1. Ta2ZnO5 (space group Pmmm): r²SCAN heat of formation -2.38 eV per atom
2. Cu4Lu4O9 (space group P21/m): r²SCAN+U heat of formation -2.56 eV per atom
3. ordered Na0.5Li0.5MnAs (space group P4/nmm): r²SCAN heat of formation -0.69 eV per atom
4. lithium nitrate (space group P6122): r²SCAN heat of formation -0.97 eV per atom [experiment: LiNO3 (R-3c): formation enthalpy -482.9 kJ/mol, or -1.001 eV/atom (298.15 K, National Bureau of Standards evaluation of thermochemical measurements)]